Simulation summary

A nanosheet of MgCaCl$_{4}$ was studied in PW91, where its theoretical minimum direct band gap equals 5.539 eV.

Within PBE0@PBE, columbite CaNb$_{2}$O$_{6}$ ((001)-plane biaxial strain: +1.5%, cell clamped out of plane) is found to have a theoretical minimum direct band gap of 6.599 eV.

Within PBE, Bi$_{2}$ZrWO$_{8}$ (space group C2) (under biaxial strain of -1.2% in the (010) plane) is found to have a theoretical minimum direct band gap of 2.120 eV.

Tl2SiBrI5 (space group I4mm) (on the lattice of Cs2SiBrI5) was studied in PBEsol, where its theoretical minimum direct band gap equals 0.325 eV.

Within HSE06, Sn$_{4}$S$_{2}$TeSe (space group Pm) is found to have a theoretical minimum direct band gap of 1.181 eV.

NaH$_{2}$As$_{3}$O$_{9}$ (space group P-1) (under biaxial strain of -1% in the (001) plane) was studied in LDA, where its theoretical minimum direct band gap equals 2.720 eV.

Ga$_{3}$AlO$_{6}$ (space group R3) (under biaxial strain of +3% in the (0001) plane) was studied in HSE06@PBE, where its theoretical minimum direct band gap equals 4.027 eV. Measurements on Al0.5Ga1.5O3 (alloy, monoclinic beta, C2/m) find a band gap of 5.15 eV (film, XPS energy loss onset).

Within GLLB-SC, a nanosheet of PbTiBr$_{6}$ (ε$_{xx}$ = +3.2%, other strain components zero, x ∥ shortest lattice vector) is found to have a theoretical minimum direct band gap of 2.525 eV.

Mg3Sb2 (space group P-3m1) (+1.6% uniaxial strain along [0001]) was studied in GW (G₀W₀@PBE), where its theoretical minimum direct band gap equals 1.752 eV.

corundum-type In$_{2}$O$_{3}$ (space group R-3c) was studied in PBE, where its theoretical minimum direct band gap equals 1.261 eV. Measurements on In2O3 (Ia-3) find an optical gap of 3.75 eV (undoped).

Within HSE06@PBE, Ga$_{3}$AlP$_{2}$As$_{2}$ (space group Cm) is found to have a theoretical minimum direct band gap of 2.081 eV.

Within HSE06@PBE, In$_{3}$Ga$_{3}$WO$_{12}$ (space group R3) is found to have a theoretical minimum direct band gap of 3.965 eV.